PET-OMAD-S (machine-learned potential) run on ScCo2Si2 in I4/mmm finished: GH = 94.48 GPa, Hill Young's modulus EH = 237.3 GPa, C11 = 261.7 GPa, C12 = 111.9 GPa, C13 = 107.2 GPa, C33 = 284.4 GPa
GGA-PBEsol run on LiAu3 in Pm-3m finished: cell parameter a = 3.982 Å, crystallographic density Dx = 15.72 g/cm³, average nearest-neighbor distance = 2.816 Å; vs experiment: a = 3.973 Å (diffraction)